* lithium indium diselenide (space group R-3m), ISPIN = 1: r2SCAN+rVV10 mean atomic volume 21.4 Å³ per atom
* Zn3WO6 (space group R-3): r2SCAN+rVV10 mean atomic volume 10.9 Å³ per atom
* ordered Ga0.5Al1.5O3 (space group Pna2_1): HSE06 mean atomic volume 9.2 Å³ per atom
* Ge23RuN32 (space group P-43m): r2SCANh mean atomic volume 9.9 Å³ per atom
* MnGa15As15Te (space group R3m): r²SCAN mean atomic volume 23.2 Å³ per atom
* Mo4RuPd3 (space group P4mm): GGA-PBEsol mean atomic volume 14.8 Å³ per atom
* Y4O3I4 (space group Pmm2): rev-vdW-DF2 mean atomic volume 25.3 Å³ per atom
* TiGe2O6 (space group P4_2/mnm): r²SCAN mean atomic volume 9.7 Å³ per atom
* Fe2O3 (space group C2/m): HSE06 mean atomic volume 11.0 Å³ per atom; vs expt.: Fe2O3 (R-3c): volume = 10.04 Å³/atom (diffraction)
* TlRu2O6 (space group Fd-3m): r²SCAN mean atomic volume 14.0 Å³ per atom
* Os3IrAl5Si (space group P4mm): r²SCAN mean atomic volume 13.5 Å³ per atom
* Rb4Cu8ScGa11O24 (space group P2/m): r²SCAN mean atomic volume 11.8 Å³ per atom
* ordered Sc2Te0.5Se2.5 (space group Fdd2): r2SCAN+rVV10 mean atomic volume 24.8 Å³ per atom
* Ni3CuSi8 (space group Pm-3m): r²SCAN mean atomic volume 13.4 Å³ per atom
* Ag2Ta4O11 (space group C2/c): r²SCAN mean atomic volume 12.7 Å³ per atom
* Ba32Ti7SiN32 (space group P1): r2SCANh mean atomic volume 21.0 Å³ per atom
* Fe2AlB2 (space group Pbam): r²SCAN mean atomic volume 8.9 Å³ per atom; vs expt.: Fe2AlB2 (Cmmm): volume = 9.28 Å³/atom (diffraction)
* Pb15TiO17 (space group Pmm2): r2SCAN+rVV10 mean atomic volume 18.6 Å³ per atom
* LiMgScTeO6 (space group R3): r²SCAN mean atomic volume 10.8 Å³ per atom
* VAlSi30C32 (space group P-43m): r2SCAN+rVV10 mean atomic volume 10.4 Å³ per atom
* Cd16Be3SnS20 (space group I-4): r2SCANh mean atomic volume 23.5 Å³ per atom
* BeSi2B2 (space group P63mc): r²SCAN mean atomic volume 10.7 Å³ per atom
* Mg2PdAg (space group Fm-3m): r²SCAN mean atomic volume 16.8 Å³ per atom
* AgAlSiTe4 (space group I-4): r2SCAN+rVV10 mean atomic volume 31.2 Å³ per atom